Calculations on the V_I^{0} defect (next to 3 In, 1 Rb and 2 Tl) in RbTlIn2I4 (No. 10) (32-atom cell, μ_i = μ_i(pure element)) with r2SCAN yield a defect formation enthalpy ΔH_f of 2.94 eV. Calculations on P substituting for Se in MnHgC4N4Se4 (P1) (1 in 8) with PBEsol (remark: doubtful: it relaxed to a cell whose proportions differ from the given one's by over 8%) yield a M_tot per cell of 9 μB and a largest atomic spin magnetic moment of 3.833 μB. Calculations on the V_Pb^{0} defect (next to 2 Se and 4 Te) in Pb6SSe2Te3 (No. 1) (24-atom cell, μ_i = μ_i(pure element)) with HSE06 (remark: doubtful: it includes the strain energy of another functional's geometry) yield a defect formation enthalpy ΔH_f of 2.03 eV. Calculations on CuIn6Bi (No. 123) with r2SCAN yield a lattice constant a of 4.808 Å, a c lattice constant of 8.638 Å, a D_calc of 7.995 g cm⁻³, an average nearest-neighbor distance of 3.158 Å and an average bond length from Cu to its 12 closest atoms of 3.186 Å. With r2SCAN, we obtain for In2Al5P4Sb3 (No. 8) a lattice constant a of 13.82 Å, a b-axis lattice constant of 4.151 Å and a c lattice constant of 12.46 Å. Calculations on the V_Zn^{0} defect (next to 3 Zn) in Y2PtZn3 (No. 25) (simulation box of 24 atoms) with HISS yield a mean density of states in a window of roughly ±0.4 eV centred on E_F of 0.533 states/eV per atom. Calculations on the Ta_Ti defect in TiPdGe (No. 157) (on 1 of 9 sublattice sites) with LDA (remark: doubtful: it includes the strain energy of another functional's geometry) yield an energy of substitution of 0.87 eV. Calculations on Nb6Mo5Mn (No. 71) with r2SCAN yield a mean density of states in a window of roughly ±0.4 eV centred on E_F of 0.658 states/eV per atom. Calculations on PtPdSi2 (No. 11) with PBEsol yield a volume of 14.7 Å^3/atom. Calculations on an In8Sn(001) slab (No. 139) (10.0 Å thick layer) with r2SCAN yield a WF of 3.94 eV. With HSE06, we obtain for the (001) surface of Zr2NbCN2 (I4/mmm) (13.7 Å film) a theoretical band gap E_g of 0.00 eV. With r2SCAN, we obtain for Ni8Cu3 (No. 12) a mean density of states in a window of roughly ±0.4 eV centred on E_F of 1.074 states/eV per atom, a near-E_F spin polarization of -69.24 % and a largest atomic spin magnetic moment of 0.784 μB. With HSE06, we obtain for a Mg5La6Ag(010) slab (No. 65) (16.5 Å thick layer) a theoretical band gap E_g of 0.00 eV. With HSE06, we obtain for the (110) surface of CdSn4Te5 (I4) (13.9 Å film) (remark: doubtful: it includes the strain energy of another functional's geometry) a surface energy γ of 0.22 J/m². With r2SCAN, we obtain for Rh3Cu3Ni2 (Amm2) (remark: doubtful) a magnetic moment of 0.50 μB/atom. With r²SCAN+D3(BJ)-ATM, we obtain for the Ta_Zr defect in Hf2ZrRhAu2Al3 (No. 38) (on 1 of 4 sublattice sites) a mean density of states in a window of roughly ±0.4 eV centred on E_F of 0.445 states/eV per atom. With HSE06, we obtain for the (10-10) surface of Sr2PtIn6 (P-3m1) (22.8 Å film) a mean density of states in a window of roughly ±0.2 eV centred on E_F of 0.448 states/eV per atom. With r2SCAN, we obtain for the B_O defect in pyrite-type MgO2 (x_B = 3.12%) a lattice constant a of 4.865 Å, an average distance from the dopant atom to the nearest neighboring atom of 1.255 Å and a relative change in volume per atom of 1.907 %. With r2SCAN, we obtain for the Si_P defect in filled skutterudite ThRu4P12 (on 1 of 24 sublattice sites) a lattice constant a of 8.080 Å, an average bond length at the dopant site (4 nearest neighbors) of 2.374 Å and a relative change in volume per atom of 0.223 %. Calculations on La2MnRh4B4 (No. 12) with PBEsol yield a magnetic moment of 0.11 μB/atom. Calculations on a Sr2MgAu(110) slab (No. 123) (13.4 Å thick layer) with LDA yield a WF of 2.86 eV. Calculations on the O_i^{0} defect in ordered ScHf0.5Zr2Ti0.5 (No. 123) (simulation box of 32 atoms) with r²SCAN+D3(BJ)-ATM yield a mean density of states in a window of roughly ±0.4 eV centred on E_F of 1.258 states/eV per atom. Calculations on CsRb3Cd2Pb2 (Pm) with PBEsol yield a volume of 42.5 Å^3/atom. Calculations on WO2 (No. 70) with PBEsol yield a mean density of states in a window of roughly ±0.4 eV centred on E_F of 0.288 states/eV per atom. Calculations on the As_Se defect (next to 6 Sn) in SrSn2Se3 (No. 164) (on 1 of 12 sublattice sites) with LDA (remark: doubtful) yield a M_tot per cell of 0.019 μB and a largest atomic spin magnetic moment of 0.002 μB. With rMS-RPBEl, we obtain for the Mn_Zn^{0} defect in Mn2ZnC (No. 194) (simulation box of 32 atoms) a mean density of states in a window of roughly ±0.4 eV centred on E_F of 0.433 states/eV per atom, a near-E_F spin polarization of -39.29 %, a M_tot per cell of 42.07 μB and a largest atomic spin magnetic moment of 3.841 μB. With PBEsol, we obtain for the H_N defect (next to 2 Mg and 4 Zr) in MgZr4N5 (No. 87) (on 1 of 15 sublattice sites) a mean density of states in a window of roughly ±0.4 eV centred on E_F of 0.250 states/eV per atom. With r2SCAN, we obtain for the W_Al^{0} defect (next to 9 Al and 3 W) in WAl5 (No. 2) (simulation box of 36 atoms) an average displacement of first-nearest-neighbor atoms away from the defect site of -0.011 Å and a maximum displacement of a host atom from its unrelaxed position of 0.065 Å. With r²SCAN+D3(BJ), we obtain for ordered ZnSn0.5Si0.5As2 (No. 121) a volume of 22.9 Å^3/atom. With EAM (force field), we obtain for the (001) surface of Co3PtNi2 (I41/amd) (21.0 Å film) a surface energy γ of 2.04 J/m². Calculations on the Fe_Ga^{0} defect in ScFe4Ga4Al4 (No. 139) (simulation box of 26 atoms) with r2SCAN yield a mean density of states in a window of roughly ±0.4 eV centred on E_F of 0.480 states/eV per atom, a near-E_F spin polarization of -29.22 %, a M_tot per cell of 18.7 μB and a largest atomic spin magnetic moment of 2.994 μB. Calculations on a two-dimensional crystal of MoTe2 (No. 187) (2-layer-thick film) with rVV10 yield an E_vac − E_CBM of 4.06 eV. When MoTe2 (P63/mmc) is measured, the electron affinity is 4.14 eV (film, 5.6 nm, UPS valence edge combined with the Tauc gap).